Computed values

Calculations on cubic K3Sb (Fm-3m) with PBEsol (remark: without LO-TO splitting) yield a highest-frequency Γ mode without LO–TO splitting of 119 cm⁻¹.

With PBEsol, we obtain for NbHfCN (P3m1, No. 156) (remark: without LO-TO splitting) a highest-frequency Γ mode without LO–TO splitting of 721 cm⁻¹.

Calculations on rock salt strontium oxide with PET-OMAD-S (machine-learned potential) (remark: without LO-TO splitting) yield a highest-frequency Γ mode without LO–TO splitting of 195 cm⁻¹. Experiment gives it a highest zone-centre phonon of 227 cm⁻¹ (infrared dielectric response).

With PBEsol, we obtain for calcium hexaboride (Pm-3m, No. 221) (remark: without LO-TO splitting) a highest-frequency Γ mode without LO–TO splitting of 1302 cm⁻¹. In experiments on it, the highest zone-centre phonon is 1291 cm⁻¹ (13 K, Raman scattering).

With PBE, we obtain for AlTi3Ge (Pm-3m, No. 221) (remark: without LO-TO splitting) a highest-frequency Γ mode without LO–TO splitting of 481 cm⁻¹.

Calculations on AlIrTi (I4mm, No. 107) with PBEsol (remark: without LO-TO splitting) yield a highest-frequency Γ mode without LO–TO splitting of 373 cm⁻¹.

With Stillinger-Weber (force field), we obtain for sphalerite-type cadmium telluride (+3% biaxial strain in the (001) plane) (remark: without LO-TO splitting) a highest-frequency Γ mode without LO–TO splitting of 167 cm⁻¹. Experimentally, unstrained CdTe (F-43m) has a highest zone-centre phonon of 141 cm⁻¹ (Raman scattering).

Calculations on GaBaSiH (P3m1, No. 156) with PBEsol (remark: without LO-TO splitting) yield a highest-frequency Γ mode without LO–TO splitting of 1136 cm⁻¹.